Bi2S3 (space group R-3m)
functional: r2SCAN
calculated band gap E_g: 0.00 eV
experiment: Bi2S3 (orthorhombic, Pnma): band gap 1.3 eV

Ti3Mo5CN7 (space group Cm, no. 8)
functional: RPBE
calculated band gap E_g: 0.00 eV

LuTaO4 (space group P2/c, no. 13)
functional: HSE03
calculated band gap E_g: 5.69 eV

SnZnO2 (space group R-3m, no. 166), under 12 GPa pressure
functional: HSEsol
calculated band gap E_g: 0.00 eV

Na2HgGeO4 (space group Pmm2, no. 25)
functional: PBE
calculated band gap E_g: 0.00 eV

Pt6GeSi2 (space group P-6, no. 174), -2% uniaxial deformation along [0001]
functional: PBEsol
calculated band gap E_g: 0.00 eV

GeSi3O8 (space group C2, no. 5)
functional: PBEsol
calculated band gap E_g: 4.77 eV

WMo2Si6 (space group C222, no. 21), ε_biax = +0.75% in the (010) plane
functional: PBEsol
calculated band gap E_g: 0.00 eV

Ta4RuAl11 (space group C222)
functional: PBE
calculated band gap E_g: 0.00 eV

Cd2ZnSSe2 (space group Cm, no. 8)
functional: GLLB-SC
calculated band gap E_g: 1.72 eV

MgZnO2 (space group P3m1, no. 156), under 10 GPa pressure
functional: GW (G0W0@PBE)
calculated band gap E_g: 3.68 eV
experiment: Mg0.5Zn0.5O (alloy): band gap 4.5 eV (film, metastable solid solution)

Sb2STe2 (space group R3m, no. 160)
functional: r2SCAN+rVV10
calculated band gap E_g: 0.73 eV

TaVW2 (space group Pmmm, no. 47), at the lattice parameters of TaTiW2
functional: PBEsol
calculated band gap E_g: 0.00 eV

CoPtNi2 (space group Pmmm, no. 47)
functional: PBE
calculated band gap E_g: 0.00 eV

Pt3IrSi4 (space group Pm), +3% biaxial strain in the (001) plane
functional: r2SCAN
calculated band gap E_g: 0.00 eV

CdCoO2 (space group Pmmm, no. 47), at the lattice parameters of CdMnO2
functional: PBEsol
calculated band gap E_g: 0.00 eV

tetragonal BaTiO3 (space group P4mm, no. 99), ε_biax = +0.75% in the (001) plane
functional: HSE06
calculated band gap E_g: 3.29 eV
experiment: unstrained BaTiO3 (tetragonal, P4mm): band gap 3.2 eV

ZnS (space group P6_3mc, no. 186)
functional: HSE06@PBE
calculated band gap E_g: 3.32 eV
experiment: ZnS (cubic, F-43m): band gap 3.8 eV (single crystal)

Y2AsPS8 (space group I-4m2)
functional: LAK
calculated band gap E_g: 1.04 eV

In4PBiSb2 (space group Pmm2, no. 25)
functional: r2SCAN
calculated band gap E_g: 0.00 eV

In2AlAs3 (space group Imm2, no. 44)
functional: PBE+D4
calculated band gap E_g: 0.33 eV

fluorite-type SrCl2 (space group Fm-3m, no. 225), relaxed from the fluorite structure
functional: HSE06
calculated band gap E_g: 6.76 eV
experiment: band gap 7.5 eV (Cl K and L2)

W3Mo4 (space group Fmmm, no. 69)
functional: PBE
calculated band gap E_g: 0.00 eV

Mn4Co4CN (space group P4/mmm, no. 123), under 1.5 GPa pressure
functional: PBEsol
calculated band gap E_g: 0.00 eV